DFT results

| Formula | Symmetry | Method | Result | observed |
|---|---|---|---|---|
| rhombohedral LAO | R-3c, no. 167 | hybrid DFT (HSE06) | theoretical least direct gap 5.37 eV | band gap = 5.6 eV (single crystal, optical measurement) |
| ZnGa2O4 (zinc gallate) | P4122, no. 91 | hybrid DFT (HSE06) | theoretical least direct gap 3.68 eV; theoretical band gap with spin-orbit coupling 3.68 eV | - |
| wurtzite CdS | P63mc | hybrid DFT (HSE06) | theoretical least direct gap 2.23 eV | band gap = 2.53 eV (wurtzite, 300 K) |
| wurtzite cadmium selenide | P63mc, no. 186 | HSEsol | theoretical least direct gap 1.48 eV; theoretical band gap with spin-orbit coupling 1.34 eV; density 5.68 g/cm³; energy above competing phases -396 meV/atom | band gap = 1.7 eV (bulk), band gap = 1.7 eV (hexagonal), density = 5.74 g/cm³ (300 K) |
| Cs2WO2Cl4 | Imm2, no. 44 | hybrid DFT (HSE06) | theoretical least direct gap 4.17 eV; theoretical band gap with spin-orbit coupling 4.09 eV | - |
| Ag2Mg5Cd3I18 | P321, no. 150 | hybrid DFT (HSE06) | theoretical least direct gap 3.45 eV | - |
| SbSiTe3 | R-3, no. 148 | hybrid DFT (HSE06) | theoretical least direct gap 0.92 eV | band gap = 0.6 eV (powder, optical absorption edge) |
| Tl3GeTe3 | R-3, no. 148 | hybrid DFT (HSE06) | theoretical least direct gap 1.01 eV | - |
| ScGeSbTe4 | Pnma, no. 62 | hybrid DFT (HSE06) | theoretical least direct gap 0.53 eV | - |
| Gd2O3 (gadolinia) | C2/m, no. 12 | hybrid DFT (HSE06) | theoretical least direct gap 5.53 eV; theoretical band gap with spin-orbit coupling 5.40 eV | Gd2O3 (cubic, Ia-3): band gap = 5.4 eV |
| LaCrO3 | Pnma | hybrid DFT (HSE06) | theoretical least direct gap 4.44 eV | optical gap = 3.4 eV (orthorhombic, optical measurement) |
| Li2Sn2S3 | C2/m | hybrid DFT (HSE06) | theoretical least direct gap 1.05 eV | - |